Simulation summary

We ran DFT (PBEsol) on a neutral Se self-interstitial in defect chalcopyrite zinc indium selenide (periodic cell with 35 atoms) and found that its calculated width of the largest electronic gap close to EF is 0.638 eV and its calculated energy gap between occupied and unoccupied states is 0.638 eV. Experiment gives undoped ZnIn2Se4 (I-4) a band gap of 1.82 eV.
We ran MACE-MPA-0 (machine-learned potential) on a sheet of TiMoTe3Se (remark: doubtful: it relaxed to a cell whose proportions differ from the given one's by over 8%) and found that its formation energy is -0.53 eV atom⁻¹.
We ran DFT (PBE) on the (0 0 1) facet of Ni (nickel) [Fm-3m] (5.2 Å thick layer) and found that its vacuum work function is 4.92 eV. As measured, it has a work function of 5.22 eV ((001) face).
We ran rev-vdW-DF2 on a neutral Se antisite on the Sn site in BiSbSe₄Sn [R3m] (28-site supercell, all Δμ = 0 relative to the elemental phases) and found that its E_f is 1.65 eV.
We ran vdW-DF-C09 on a sheet of YOI [P4/nmm] (2 layers) and found that its cleavage energy is 0.34 J/m².
We ran MACE-MPA-0 (machine-learned potential) on Al₃As₂GaInP₃ [Pm] and found that its bulk modulus K is 82 GPa.
We ran DFT (PBE) on an atomically thin sheet of Cl₄HgZn and found that its ionization energy is 7.47 eV.
We ran DFT (PBE) on CoNiSi₂ (0 1 0) [Pmc2₁] (17.5 Å thick layer) and found that its avg. NN distance rNN is 2.263 Å, its vertical distance between the film's topmost and bottommost nuclei is 16.50 Å and its minimum interatomic distance is 2.208 Å.
We ran CHGNet 0.3.0 (machine-learned potential) on Ca3NiTiO6 [R-3c] and found that its volume per atom is 12.2 Å^3/atom.
When chalcopyrite copper gallium diselenide (1 1 0) [I-42d] (4.0 Å thick layer) is calculated with DFT (PBEsol), the ionization energy is 5.61 eV.
We ran DFT (PBEsol) on the (100) surface of Co2Pd [Immm] (5.2 Å film) and found that its vacuum work function is 4.54 eV.
We ran HSE06@PBE on GaAlB2N4 [P3m1] and found that its calculated smallest direct gap is 5.091 eV.
When a substitutional Ta impurity at the Mo site (next to 8 Mo) in Mo₃Re [P4/mmm] (Ta doping level: 16.7%) is calculated with r2SCAN meta-GGA, the mean density of states in a window of roughly ±0.4 eV centred on EF is 0.651 states/eV per atom.
When Zn substituting for Cd (site 2 of 5) in MgCd5Se5Te [Cm] (1 in 15) is calculated with DFT (PBEsol), the substitutional energy is -0.08 eV.
We ran r2SCAN meta-GGA on a substitutional Ge impurity at the Si site (next to 3 Mo, 5 Si and 2 W) in MoSi₄W [Imma] (1 out of 24) (remark: doubtful: it includes the strain energy of another functional's geometry) and found that its substitutional energy is 0.74 eV.
We ran DFT (PBE) on HfZrCN [R3m] (remark: doubtful: it includes the strain energy of another functional's geometry) and found that its formation energy is -1.47 eV atom⁻¹.
We ran PET-OMat-S+D3(BJ) (machine-learned potential) on InGaSe2 [P3m1] and found that its volume per atom is 26.9 Å^3/atom.
We ran DFT (PBE) on HfO₈Si₂Sn [P1] and found that its volume per atom is 20.0 Å^3/atom.
When Ni₂Pt (0 0 1) [Immm] (15.5 Å thick layer) is calculated with DFT (PBE) (remark: doubtful: it includes the strain energy of another functional's geometry), the surface energy γ is 1.98 J/m².
When a substitutional Cu impurity at the Co site in cobalt aluminate spinel (1 out of 8) is calculated with r2SCAN meta-GGA (remark: doubtful: the moment doesn't fit the electron count, so bands are partly filled on this k-mesh), the net magnetic moment of the simulation cell (spin only) is 2.304 Bohr magnetons and the largest on-site spin moment is 2.470 Bohr magnetons.
We ran PBE0@PBE on AlAs₅Ga₄ (0 1 0) [Cm] (6.1 Å thick layer) and found that its calculated smallest direct gap is 2.088 eV. Experiment gives Al0.2Ga0.8As (alloy, F-43m) a band gap of 1.7 eV (film, host layers of quantum well solar cell).
When K₄PdPt (11-20) [R-3m] (10.7 Å thick layer) is calculated with HSE06@PBE, the calculated smallest direct gap is 1.364 eV.
When a neutral As vacancy (next to 3 Al and 1 Ga) in GaAl2As3 [P3m1] (under +1% of biaxial strain in the (0001) plane ({111} on the underlying cubic axes), 54-atom cell, from the pure elements) is calculated with DFT (PBEsol) (remark: doubtful), the E_f is 3.74 eV.
We ran PET-OMat-S+D3(BJ) (machine-learned potential) on an atomically thin sheet of MoSe₄W [Pmma] (number of layers: 2) and found that its cleavage energy is 0.57 J/m².
We ran DFT (PBEsol) on the (100) surface of Nb2CTe [Imm2] (4.8 Å film) (remark: doubtful: it includes the strain energy of another functional's geometry) and found that its surface energy γ is 1.19 J/m².
We ran HSE06@PBE on a neutral Zr self-interstitial in Ca₂HfS₆Zr [R3] (periodic cell with 30 atoms) and found that its calculated width of the largest electronic gap close to EF is 1.497 eV and its calculated energy gap between occupied and unoccupied states is 0.499 eV.
We ran DFT-LDA on Mg₄SeTe₃ (0 1 0) [Cm] (4.5 Å thick layer) and found that its electron affinity χ is 3.15 eV.
When a thin (111)-oriented layer of GaNi₃ (~8 Å thick, outermost Ga replaced by Si) is calculated with DFT (PBEsol), the mean density of states in a window of roughly ±0.2 eV centred on EF is 1.059 states/eV per atom, the spin polarization near the Fermi level is -32.87 % and the largest on-site spin moment is 0.187 Bohr magnetons.
When an atomically thin sheet of BiSbSe₂Te [R3m] (number of layers: 3) is calculated with HSE06@PBE, the ionization energy is 5.41 eV.
When Al₂F₉In [P-3m1] is calculated with DFT (PBEsol), the bulk modulus K is 115 GPa.
We ran DFT-LDA on a neutral vacant Se site in a sheet of HfSSe (periodic cell with 36 atoms) (remark: doubtful) and found that its net magnetic moment of the simulation cell (spin only) is 0.000 Bohr magnetons.
When an atomically thin sheet of Bi₂S₃Sb₂SeTe₂ [Cm] (1 layer thick) is calculated with RPBE+D3 (remark: doubtful), the electron affinity χ is 3.98 eV.